DFT results

Crystal, Space group, measured, Method, B0 [GPa]
Li2Mn2(PO4)3, No. 2, -, r2SCAN+U, 85
Ba3La4O9, No. 9, -, DFT-r2SCAN, 86
Nd5AlSe4, No. 87, -, r2SCAN+rVV10, 71
Sc3SnO, No. 127, -, r2SCAN+rVV10, 105
MgBeO2, I-42d, -, DFT-r2SCAN, 164
Nb15PbB16, No. 35, -, DFT-r2SCAN, 253
TbScS3, No. 62, -, DFT-r2SCAN, 82
Pd4Ag, No. 166, -, DFT-r2SCAN, 165
cobalt blue (CoAl2O4), -, -, DFT-r2SCAN, 212
LaAu2Ga2, No. 129, -, DFT-r2SCAN, 102
B2 ZrRu, No. 221, -, DFT-r2SCAN, 193
LiCa3SbO6, R-3c, -, DFT-r2SCAN, 99
Ca7ZnMo8O32, P1, -, DFT-r2SCAN, 75
Ba2NiUO6, No. 225, -, DFT-r2SCAN, 126
V-phase Ti4Ni4Si7, -, -, DFT-r2SCAN, 184
Ca3Pt4Al7, No. 71, -, DFT-r2SCAN, 80
Na3AlAs2, Ibam, -, r2SCAN+rVV10, 25
Hf3Fe2Si3, No. 63, -, DFT (LDA), 194
SrCu4Sn2, No. 140, -, DFT-r2SCAN, 84
V3W4Mo4, No. 12, -, DFT-r2SCAN, 271
FeCo6Ga3, No. 160, -, DFT-r2SCAN, 197
YZr2N3, P-3m1, -, DFT-r2SCAN, 231
AlMoO3, No. 11, -, DFT-r2SCAN, 148
MgCr2O4, No. 227, "bulk modulus 198.2 GPa (powder, synchrotron XRD in diamond-anvil cell to 10 GPa)", r2SCAN+rVV10, 192